First-principles data

ScTlS2 [P63/mmc], +2.4% biaxial strain in the (10-10) plane by PET-OMat-S (machine-learned potential) → volume 24.3 Å³ per atom
cubic perovskite calcium stannate [Pm-3m], at 2.5 GPa by LAK → volume 12.9 Å³ per atom [measured: CaSnO3 (Pm-3m) at ambient pressure: volume = 10.97 Å³/atom (diffraction)]
Pb3Si3N8 [R3] by GGA-PBEsol → volume 12.8 Å³ per atom
manganese metagermanate [R3c] by PET-OMat-S (machine-learned potential) (remark: not the ground state) → volume 10.4 Å³ per atom [measured: MnGeO3 (Pbca): volume = 12.20 Å³/atom (diffraction)]
Mg2Zn3O5 [Cm], +1.2% biaxial strain in the (001) plane by MACE-MPA-0 (machine-learned potential) → volume 12.4 Å³ per atom
Pb2FeHgO4 [P4/mmm] by GGA-PBEsol → volume 16.7 Å³ per atom
cubic perovskite cesium germanium iodide by r²SCAN → volume 41.7 Å³ per atom [measured: CsGeI3 (R3m): volume = 42.79 Å³/atom (293 K, diffraction)]
w-BN [P63mc] by GGA-PBE → volume 6.0 Å³ per atom [measured: BN (F-43m): volume = 5.91 Å³/atom (diffraction)]
Sc5AlN6 [C2/m] by GGA-PBEsol → volume 10.7 Å³ per atom
Sn2SSe [Pmm2], -2% biaxial strain in the (001) plane by CHGNet 0.3.0 (machine-learned potential) → volume 26.4 Å³ per atom
HfWO5 [Pmma], at 10 GPa by r²SCAN → volume 12.0 Å³ per atom
Ga5P2As2Sb [R3m] by DFT-LDA → volume 22.3 Å³ per atom